DFT results

We ran DFT-PBE on HgCdSe₂ (P3m1) ((0001) in-plane biaxial strain of -0.5%) and found that its atomic volume is 30.2 A^3/atom.
When B2 TiAl (Pm-3m) is calculated with DFT (LDA), the atomic volume is 15.2 A^3/atom.
When WZrK₂O₆ (P4/mmm) ((100) in-plane biaxial strain of -0.8%) is calculated with DFT-PBEsol, the atomic volume is 13.0 A^3/atom.
We ran PET-OMAD-S+D3(BJ) (machine-learned potential) on Hg₆SeS₂Te₃ (P31m) ((101̄0) in-plane biaxial strain of -2.25%) and found that its atomic volume is 28.9 A^3/atom.
When CrN (P6₃/mmc) is calculated with PET-OMAD-S (machine-learned potential), the atomic volume is 7.8 A^3/atom. In experiments on CrN (Fm-3m), the volume is 8.92 Å³/atom (diffraction).
We ran DFT-PBE on SrYGaO4 (I4mm) (at 12 GPa) and found that its atomic volume is 12.0 A^3/atom.
We ran PET-OMAD-S (machine-learned potential) on AgAl (P4/mmm) and found that its atomic volume is 16.3 A^3/atom. Measurements on AgAl (R-3m) find a volume of 17.18 Å³/atom (diffraction).
We ran PET-OMat-S (machine-learned potential) on PbGaTi₆ (P6̄m2) and found that its atomic volume is 17.6 A^3/atom.
We ran r²SCAN+D3(BJ) on TiSiO₄ (P2) (ε_[001] = +3%, uniaxial) and found that its atomic volume is 15.0 A^3/atom.
We ran DFT (LDA) on SnSiGe2 (Pmm2) and found that its atomic volume is 24.2 A^3/atom.
When Sn₃Ag₁₂Sb (Pmm2) (ε_[100] = -3%, uniaxial) is calculated with DFT-r2SCAN, the atomic volume is 18.9 A^3/atom.
When MgSO (R3m) is calculated with DFT-PBEsol, the atomic volume is 14.5 A^3/atom.
We ran DFT-PBEsol on AlSc₂YN₄ (I4/mmm) and found that its atomic volume is 11.4 A^3/atom.
We ran DFT-PBE on GaN ((0001) in-plane biaxial strain of +1%) and found that its atomic volume is 12.1 A^3/atom. When unstrained GaN (P63mc) is measured, the volume is 11.52 Å³/atom (diffraction).
We ran rigid-ion Morse (force field) on natisite-type TiLi₂SiO₅ ((001) in-plane biaxial strain of +1.5%) (remark: doubtful: it relaxed to a cell whose proportions differ from the given one's by over 8%) and found that its atomic volume is 9.8 A^3/atom.
We ran PET-MAD-S 1.6 (machine-learned potential) on ZnCdO₂ (Cm) and found that its atomic volume is 13.8 A^3/atom.
When MoSnS₄ (P6̄m2) ((0001) in-plane biaxial strain of -1.2%) is calculated with vdW-DF-C09, the atomic volume is 19.1 A^3/atom.
When WIn₈SSe₆ (P3m1) (P = 0.5 GPa) is calculated with r²SCAN+rVV10, the atomic volume is 27.6 A^3/atom.
When kesterite-type SnZnCu₂Se₄ is calculated with DFT-PBEsol, the atomic volume is 23.0 A^3/atom. Experiment gives SnZnCu2Se4 (I-42m) a volume of 22.93 Å³/atom (diffraction).
We ran SCAN on hcp Tc (P63/mmc) (at 5 GPa) and found that its atomic volume is 13.9 A^3/atom. As measured, Tc (P63/mmc) at ambient pressure has a volume of 14.30 Å³/atom (diffraction).
We ran DFT-PBEsol on VTaO₅ (I4mm) and found that its atomic volume is 16.9 A^3/atom. Experiment gives VTaO5 (Pnma) a volume of 16.19 Å³/atom (diffraction).
When Pb2SSe (R-3m) is calculated with optB88-vdW, the atomic volume is 29.3 A^3/atom.
When Zn₂ScSe₃F (P6̄m2) (P = 8 GPa) is calculated with rev-vdW-DF2, the atomic volume is 16.5 A^3/atom.
We ran DFT-PBE on MnCsP (P4/nmm) (alternating spin-up and spin-down (110) planes) and found that its atomic volume is 36.3 A^3/atom. Experiment gives MnCsP (P4/nmm) a volume of 26.67 Å³/atom (diffraction).